Computed values

[WC] D019 WCo3 in P63/mmc: density of states within about 0.4 eV of the Fermi level = 0.898 states/eV per atom, spin polarisation near the Fermi level = -2.76 %, largest spin moment on one atom = 0.239 μB
[DFT-PBEsol] SrPd2Bi in R-3m, rhombohedral (remark: doubtful): density of states within about 0.4 eV of the Fermi level = 0.472 states/eV per atom
[TM] TaSn2S4Se2 in P1, triclinic, neutral Sn-site vacancy (VSn) (next to 3 S and 3 Se), 36-atom supercell: density of states within about 0.4 eV of the Fermi level = 0.157 states/eV per atom
[DFT-HSE06] CoPdSb2 in P-3m1: density of states within about 0.4 eV of the Fermi level = 0.434 states/eV per atom
[r²SCAN+SOC] ordered Hf0.5Ti0.5WSi2 in Pm, monoclinic: density of states within about 0.4 eV of the Fermi level = 0.390 states/eV per atom
[DFT-r2SCAN] L12 PtCu3, Ru-on-Pt substitution (RuPt), 1/8 substitution: density of states within about 0.4 eV of the Fermi level = 0.524 states/eV per atom, spin polarisation near the Fermi level = -11.56 %, net spin moment of the cell = 1.891 μB, largest spin moment on one atom = 1.327 μB
[HSE03] HfCo4Zn8 in C2/m, monoclinic: density of states within about 0.4 eV of the Fermi level = 0.314 states/eV per atom, spin polarisation near the Fermi level = 10.44 %, largest spin moment on one atom = 1.808 μB
[DFT-HSE06] Ta2NbN3 in P6_3/mmc, hexagonal, neutral O in an interstitial position (O_i), 48-atom supercell: density of states within about 0.4 eV of the Fermi level = 0.205 states/eV per atom
[DFT-PBEsol] Mn3Ge in Fm-3m (remark: doubtful): density of states within about 0.4 eV of the Fermi level = 0.811 states/eV per atom, spin polarisation near the Fermi level = 75.23 %, largest spin moment on one atom = 2.561 μB [observed: Mn3Ge (P63/mmc): ordered moment = 2.2 μB (for Mn, give or take 0.1, at 10 K, by polarised neutron diffraction, on a single crystal)]
[r²SCAN+SOC] Ba2ZnSi3 in Fmmm, Cu substituting for Zn, 1 in 4: density of states within about 0.4 eV of the Fermi level = 0.375 states/eV per atom
[SCAN+rVV10] Mg3RhPt2In3 in P31m, trigonal, neutral Mg-on-In antisite (MgIn), 54-atom supercell: density of states within about 0.4 eV of the Fermi level = 0.404 states/eV per atom
[DFT-HSE06] Y2SiS in I4_1/amd, tetragonal: density of states within about 0.4 eV of the Fermi level = 0.143 states/eV per atom
[MS0] Ti6PtAu in Pm-3, cubic, neutral Au-site vacancy (VAu), 32-atom supercell: density of states within about 0.4 eV of the Fermi level = 1.127 states/eV per atom
[DFT-PBEsol] Ga2AlN2P in C2, monoclinic (remark: doubtful: it relaxed to a cell whose proportions differ from the given one's by over 8%): density of states within about 0.4 eV of the Fermi level = 0.074 states/eV per atom
[DFT-HSE06] YIn3Te4 in R-3m, rhombohedral, neutral Te-site vacancy (VTe) (next to 3 In and 3 Y), 32-atom supercell: density of states within about 0.4 eV of the Fermi level = 0.245 states/eV per atom
[DFT-HSE06] V15PbAl8C8 in P3m1, trigonal: density of states within about 0.4 eV of the Fermi level = 0.394 states/eV per atom